trigonal BInNP [P3m1], -0.8% biaxial strain in the (0001) plane
functional: DFT-HSE06
computed smallest direct gap: 0.688 eV

TaNb2N3 [Pmn21], +1.6% biaxial strain in the (001) plane
functional: DFT-r2SCAN
volume: 11.1 Å³/atom

monoclinic Cr-Au-Tl-Pb compound Cr2Au3TlPb10 [C2]
functional: DFT-PBE
net moment: 0.00 μB/atom

hcp Ag [P63/mmc]
functional: SevenNet-l3i5 (machine-learned potential)
volume: 18.1 Å³/atom
observed: volume 17.81 Å³/atom (diffraction)

Cd2Sn2AsP3 [Cm]
functional: DFT-PBE
volume: 27.1 Å³/atom

tetragonal hafnia [P42/nmc]
functional: DFT-PBEsol
shear modulus (Hill average): 77.97 GPa
Young's modulus (Hill average): 207.8 GPa
elastic constant C11: 402.4 GPa
elastic constant C12: 245.0 GPa
elastic constant C13: 70.81 GPa
observed: HfO2 (P21/c): shear modulus 109.2 GPa (powder, sonic resonance at room temperature); HfO2 (monoclinic, P21/c): Young's modulus 240 GPa (298 K)

monoclinic RuCo3NiSi10 (ruthenium cobalt nickel silicide) [Cm], at 4 GPa
functional: DFT-r2SCAN
density: 5.353 g/cm³
change in volume: -2.031 %

B1 lanthanum monotelluride
functional: WC
density of states within about 0.2 eV of the Fermi level: 0.673 states/eV per atom
mean Fermi velocity: 6.814 10⁵ m/s

hexagonal GePd6Si2 [P-62m]
functional: DFT-r2SCAN
energy of formation: -0.61 eV/atom

trigonal Ge5Si6Sn [P3m1], +1% uniaxial strain along [0001]
functional: PET-OMat-S (machine-learned potential)
volume: 23.0 Å³/atom

CuBr2, sheet
functional: DFT-PBEsol
density of states within about 0.2 eV of the Fermi level: 1.196 states/eV per atom
spin polarisation near the Fermi level: -65.17 %
largest spin moment on one atom: 0.410 μB

TiMoRh3Co3 [P-4m2]
functional: MACE-MPA-0 (machine-learned potential)
volume: 13.2 Å³/atom

wilkmanite (trinickel tetraselenide)
functional: DFT (LDA)
density of states within about 0.2 eV of the Fermi level: 0.579 states/eV per atom

orthorhombic La-Zr-Co-Au compound LaZrCoAu [Amm2]
functional: DFT-PBEsol
volume: 20.6 Å³/atom

tetragonal Ga2STe [P4/mmm]
functional: DFT-PBE
volume: 22.5 Å³/atom

KBiHf2O6 [Amm2], at 15 GPa
functional: DFT-r2SCAN
volume: 12.9 Å³/atom